First-principles data

crystal; space group; system; expt.; method; remark; result
Pu2Ni2Sn; P4/mbm; -; -; MACE-MPA-0 (machine-learned potential); not the ground state; volume 20.1 Å³ per atom
HfNb2Si2; P4/mbm; (100) surface, 13.6 Å film; -; WC; -; density of states within about 0.2 eV of the Fermi level 0.642 states/eV per atom
monoclinic HfWS4(100); P2_1; 5.6 Å film; -; GGA-PBEsol; -; computed band gap 0.00 eV
rhombohedral Pb2TiSnO6; R3; neutral Pb vacancy defect (VPb) (site 1 of 2), 30-atom cell, from the pure elements; -; r2SCAN+rVV10+SOC; -; formation energy 4.48 eV
rhombohedral ordered Hg0.25Zn0.75S0.75Se0.25(11-20); R3m; 3.9 Å film; -; HISS; -; electron affinity 3.30 eV
tetragonal SnSe(100); I4/m; 11.4 Å film; SnSe (orthorhombic (GeS-type, Pnma)): electron affinity = 4.03 eV ((100) face, photoemission plus optical absorption); r²SCAN; -; electron affinity 3.77 eV
Ba2TiMnSe6; -; (10-10) film, about 12 Å thick; -; r²SCAN; not the ground state; work function 4.16 eV
rhombohedral Zr2S3; R-3; Hf incorporated on the Zr sublattice (HfZr) (site 2 of 3), 1 in 16; -; AM05; doubtful: it includes the strain energy of another functional's geometry; substitution energy 0.20 eV
tetragonal Fe4Pt4Ni; I4/mmm; -; -; EAM (force field); -; lowest optical phonon at the zone centre (negative if imaginary) 67.99 cm⁻¹
monoclinic Ti3Nb3Ta2C6; Pm; -; -; r²SCAN; -; volume 12.1 Å³ per atom
trigonal Mg3Cd3S2Se4; P3m1; -; -; HSE; -; "lattice constant a 4.227 Å; lattice constant c 20.52 Å"
tetragonal RuZn4Cd2; I4/mmm; -; -; HSE; -; formation energy -0.04 eV per atom
tetragonal YUO4; I4_1/amd; -; -; TM; -; largest spin moment on one atom 1.079 μB
ordered InP0.5Sb0.5; -; (110) slab, about 9 Å thick; -; HSE; -; computed band gap 1.60 eV
LaCuIn2; Cmcm; (001) surface, 10.9 Å film; -; HISS; doubtful: it includes the strain energy of another functional's geometry; surface energy 1.10 J/m²
orthorhombic Hf3TaNi2; Fmm2; neutral Hf-on-Ni antisite defect (HfNi), 36-atom cell, from the pure elements; -; MACE-MPA-0 (machine-learned potential); -; formation energy 2.35 eV